We ran GGA-PBEsol on Ca3Fe2O5 (space group Immm) (remark: doubtful) and found that its volume is 11.7 A^3/atom.
We ran r2SCAN meta-GGA on Sc3Pd2Au (space group P4/mmm) and found that its volume is 18.4 A^3/atom.
We ran SevenNet-0 (machine-learned potential) on ordered CuIn0.5Ga0.5SeS (space group Fmm2) (-1.5% uniaxial strain along [010]) and found that its volume is 21.9 A^3/atom.
When TiPtAl (space group P63/mmc) is calculated with HISS, the volume is 15.1 A^3/atom.
When TaPtCu4 (space group F-43m) is calculated with EAM (force field), the volume is 12.8 A^3/atom.
We ran MACE-MPA-0 (machine-learned potential) on RuPt (space group P4/nmm) and found that its volume is 14.8 A^3/atom.
We ran HSE06 hybrid DFT on Ag5In (space group P4/mmm) and found that its volume is 18.6 A^3/atom.
When Ta2S5 (space group C2/m) is calculated with MACE-MPA-0 (machine-learned potential), the volume is 30.5 A^3/atom.
When In2GaAl2P5 (space group I-4m2) is calculated with r2SCAN meta-GGA, the volume is 22.4 A^3/atom.
When MgRh2Ga (space group Fm-3m) is calculated with DFT-LDA, the volume is 13.5 A^3/atom.
When CsNaCdS2 (space group I-4m2) is calculated with HSE06 hybrid DFT, the volume is 28.5 A^3/atom.
We ran r2SCAN meta-GGA on magnesium tungstate (space group Cmcm) and found that its volume is 13.2 A^3/atom. Experimentally, MgWO4 (P2/c) has a volume of 11.00 Å³/atom (diffraction).